| Compound | Space group | Case | Theory | Remark | Result | experiment |
|---|---|---|---|---|---|---|
| Al2SeSCl2 | Pm | +2.4% uniaxial strain along [010], other dimensions held | HSE06+D3 | - | calculated direct gap Eg,dir 4.574 eV; median photon energy of the optical transitions 8.829 eV; strain energy 3.529 meV per atom; uniaxial stress (+ tensile, − compressive) 1.858 GPa | - |
| HgF (dimercury difluoride) | #139 | - | evGW0@PBEsol | - | calculated direct gap Eg,dir 4.229 eV | - |
| SnC2N2O2 | #2 | - | DD-r2SCANH | - | calculated direct gap Eg,dir 5.799 eV | - |
| Cd5Hg2Te7 | #160 | - | r2SCAN | - | calculated direct gap Eg,dir 0.459 eV | - |
| cotunnite-type plumbous bromide | - | - | DD-RSH-CAM | - | calculated direct gap Eg,dir 4.708 eV | band gap 4.23 eV (from exciton spectrum) |
| carbon dioxide-III | #64 | pressurized to 2 GPa | EV93 | - | calculated direct gap Eg,dir 7.834 eV | - |
| CS2 (carbon bisulfide) | #64 | - | mBJ | - | calculated direct gap Eg,dir 4.007 eV | - |
| AsOF | #92 | - | WC | - | calculated direct gap Eg,dir 2.430 eV | - |
| CuBiW2O8 | #1 | pressurized to 5 GPa | HSE06 | - | calculated direct gap Eg,dir 2.007 eV | CuBiW2O8 (P1) at ambient pressure: smallest direct gap 1.91 eV (powder, UV-visible absorption) |
| GeSe2 (germanium(IV) selenide) | #43 | -2.4% (100) biaxial strain | HSE06 | - | calculated direct gap Eg,dir 2.623 eV | unstrained GeSe2 (P21/c): band gap 2.5 eV (crystalline) |
| SiCl2F3At | #64 | pressurized to 0.5 GPa | rVV10 | - | calculated direct gap Eg,dir 1.908 eV | - |
| RbLaS2 | #166 | using the RbLaSe2 cell parameters | GW (G0W0@PBEsol) | - | calculated direct gap Eg,dir 4.230 eV | - |
| chalcopyrite silver indium disulfide | - | ε_biax = +2.25% in the (001) plane, all other strains zero | MGGAC | - | calculated direct gap Eg,dir 1.261 eV | unstrained AgInS2 (I-42d): band gap 1.87 eV (300 K) |
| beta-TeO2 | Pbca | -1.5% biaxial strain in the (001) plane | RS-DDH | - | calculated direct gap Eg,dir 3.816 eV | unstrained TeO2 (Pbca): optical gap 3.7 eV (optical absorption) |
| SrAg2S2 | #141 | uniaxial [100] strain of -0.75% | mBEEF | - | calculated direct gap Eg,dir 2.667 eV | - |
| LuWN3 | R3c | - | DD-RSH-CAM | - | calculated direct gap Eg,dir 2.459 eV | - |
| MoOBrCl3 | #1 | - | HSE06 | - | calculated direct gap Eg,dir 1.730 eV | - |
| α-La2WO6 | - | -0.75% (001) biaxial strain | HISS | - | calculated direct gap Eg,dir 5.096 eV; hole effective mass (harmonic mean over directions) 2.474 m0 | - |
| Sc2SeTe2 | #166 | - | HSE06 | - | calculated direct gap Eg,dir 1.752 eV | - |
| chalcopyrite zinc germanium diphosphide | - | - | revM06 | - | calculated direct gap Eg,dir 3.305 eV | smallest direct gap 2.37 eV (chalcopyrite, 300 K, A transition, pseudodirect material) |
| Al4AsSb3 | #121 | - | HSE06 | - | calculated direct gap Eg,dir 1.675 eV; hole effective mass (harmonic mean over directions) 0.210 m0 | - |
| CsLaTe2 | #194 | - | PBEsol | - | calculated direct gap Eg,dir 1.935 eV | - |
| LaMn2SiN | #63 | uniaxial [100] strain of -0.75% | HSE06 | doubtful: the gap is so narrow that the bands may be crossed or inverted | calculated direct gap Eg,dir 0.138 eV | - |
| HgZnTe2 | #186 | - | HSE06 | - | calculated direct gap Eg,dir 0.596 eV | - |
| Sc6TeO12 | R-3 | at 8 GPa | PBE0 | - | calculated direct gap Eg,dir 6.516 eV; median photon energy of the optical transitions 11.08 eV | - |
| GeSi5 | P3m1 | +1.2% uniaxial strain along [11-20] | r2SCAN | - | calculated direct gap Eg,dir 0.971 eV | - |
| alpha-magnesium pyrovanadate | #14 | uniaxial [010] strain of -2% | r2SCAN | - | calculated direct gap Eg,dir 3.574 eV | - |
| Sr2AuAsO6 | #12 | +0.75% (010) biaxial strain | HSE06 | - | calculated direct gap Eg,dir 3.249 eV; hole effective mass (harmonic mean over directions) 3.092 m0; strain energy 0.880 meV per atom; mean in-plane stress (negative in compression) 1.665 GPa | - |
| Li3SbO4 (lithium orthoantimonate) | #139 | - | TM | - | calculated direct gap Eg,dir 2.565 eV | - |
| Sn2HfSe5S | #8 | - | HSEsol | - | calculated direct gap Eg,dir 1.288 eV | - |
| B7N3P3As | Imm2 | - | PBE0 | - | calculated direct gap Eg,dir 1.875 eV | - |
| NaLiSc2S4 | P3m1 | at 16 GPa | LDA | - | calculated direct gap Eg,dir 2.006 eV | - |